Computed values

| Formula | Space group | Case | expt. | Method | Remark | Result |
|---|---|---|---|---|---|---|
| indium monobromide | Cmcm | 2D form, 1L | - | HSE06@PBE | - | ionization energy 5.5 eV |
| β-trisilicon tetranitride | - | substitutional sulfur on the nitrogen site (site 1 of 2), substitution level 1/24 | - | PBE | doubtful: it includes the strain energy of another functional's geometry | substitution energy 5.7 eV |
| Ge3Si | P-4m2 | neutral germanium-site vacancy (next to 4 Ge), 32-atom supercell, Ge-rich conditions | - | AM05 | doubtful: it includes the strain energy of another functional's geometry | formation energy 2.5 eV |
| Mo2Se3Te | P3m1 | substitutional bismuth on the selenium site (site 3 of 3), -1.5% biaxial strain in the (0001) plane, 1/12 doping | - | PBE+D3(BJ) | doubtful | net spin moment of the cell 0.447 μB; largest spin moment on one atom 0.048 μB |
| LiAg2Cd | Fm-3m | (110) surface, 6.9 Å film | - | PBE+D3(BJ) | doubtful: it includes the strain energy of another functional's geometry | surface energy 1.2 J/m2 |
| Cu2O | Pn-3m | (111) surface, 9.8 Å film | - | PBEsol | - | surface energy 0.9 J/m2 |
| WGeSi | I4mm | (100) facet, 9.8 Å thick layer | - | PBEsol | - | surface energy 2.6 J/m2 |
| MoPBr | - | 2D form | - | HSE06 | doubtful | electron affinity 3.0 eV |
| TiSTe | P3m1 | 2D form, 3 layers thick | - | PBEsol | - | work function 5.2 eV |
| 3R-niobium(IV) selenide | R3m | - | NbSe2 (P63/mmc): band gap 0 eV (a metal, no gap) | rev-vdW-DF2 | - | calculated band gap 0.0 eV |
| SnPtS4 | C2/m | 2D form, 1L | - | PBE+D3(BJ) | - | cleavage energy 0.4 J/m2 |
| TaSSe | P2_1/m | 2D form, 3 layers thick | - | PBE+D3(BJ) | - | cleavage energy 0.6 J/m2 |
| Nb2CrCo3 | P6_3/mmc | substitutional zinc on the chromium site, 16.7% Zn-doped | - | r2SCAN | - | density of states within about 0.4 eV of the Fermi level 1.166 states/eV per atom |
| EuTe | Fm-3m | (001) surface, 12.7 Å film | - | PBEsol | - | mean distance to the nearest neighbour 3.153 Å; distance between the film's outermost nuclei 9.773 Å; shortest distance between two atoms 3.116 Å |
| zinc-blende SnC | F-43m | (110) surface, 8.9 Å film, hydrogen-capped | - | PBE | - | electron affinity 2.6 eV |
| InGaPSb | Pm | substitutional lead on the indium site (site 1 of 2), substitution level 1/8 | - | PBEsol | doubtful | substitution energy 0.9 eV |
| TiVO4 | Cmmm | (010) surface, 6.5 Å film | - | LDA | - | net magnetic moment 0.2 μB/atom |
| PdAuSn8 | C2 | Bi substituting for Sn (site 2 of 2), 1 in 24 | - | PBEsol | - | lattice constant a 6.539 Å; lattice constant b 11.51 Å; lattice constant c 6.477 Å; mean distance from the doped site to its 4 nearest neighbours 3.017 Å; change in volume per atom 0.629 % |
| indium monoantimonide-I | - | (110) facet, 14.1 Å thick layer | electron affinity 4.59 eV (single crystal, (110) face, photoelectric threshold minus gap) | PBE | - | electron affinity 4.1 eV |
| Sb3Se8 | R-3 | - | - | r2SCAN | - | calculated band gap 0.0 eV |
| Zn3AlGaO6 | R3m | neutral oxygen-site vacancy (site 6 of 6), supercell of 33 atoms | - | PBE | - | mean outward shift of the defect site's first shell of neighbours -0.085 Å; largest shift of a host atom 0.592 Å |
| Hf3ZrTi4Si8 | Pm | neutral silicon-site vacancy (site 6 of 8), 32-atom supercell, elemental reference states | - | PET-MAD-S 1.6 (machine-learned potential) | - | formation energy 2.2 eV |
| MoSi2-type AlAu2 | - | (001) facet, 4.4 Å thick layer | bulk AlAu2 (phase not stated): band gap 0 eV (metallic, no gap) | PBEsol | - | calculated band gap 0.0 eV |
| LiF | Fm-3m | O substituting for F, 1 in 27 | - | SevenNet-l3i5 (machine-learned potential) | - | substitution energy 3.9 eV |
| ω-titanium | - | (11-20) facet, 11.3 Å thick layer | Ti (phase not stated): mean surface energy 1.7 J/m² (high temperature, printed temperature unit doubtful) | MACE-MPA-0 (machine-learned potential) | - | surface energy 1.8 J/m2 |
| V6GaSi | Pm-3 | substitutional copper on the gallium site, substitution level 1/4 | - | PBEsol | - | density of states within about 0.4 eV of the Fermi level 1.309 states/eV per atom |
| In2Ga2PSb3 | R3m | - | - | optB88-vdW | - | density of states within about 0.4 eV of the Fermi level 0.103 states/eV per atom |
| β-Ti3Au | Pm-3n | Li substituting for Au, 1 in 8 | - | r2SCAN | - | lattice constant a 5.093 Å; mean distance from the doped site to its 12 nearest neighbours 2.874 Å; change in volume per atom 0.255 % |
| SrTiTe3 | P6_3/mmc | - | - | PBE | - | formation energy -0.9 eV/atom |
| CdNiO2 | P3m1 | (11-20) facet, 4.9 Å thick layer | - | LDA | - | density of states within about 0.2 eV of the Fermi level 0.461 states/eV per atom; spin polarisation near the Fermi level -91.75 %; largest spin moment on one atom 1.459 μB |
| Tm4CdHgS8 | F-43m | - | - | MACE-MPA-0 (machine-learned potential) | - | formation energy -1.6 eV/atom |
| PdTa2S2Se4 | C2/m | - | - | PET-MAD-S 1.6 (machine-learned potential) | doubtful: it includes the strain energy of another functional's geometry | formation energy -0.8 eV/atom |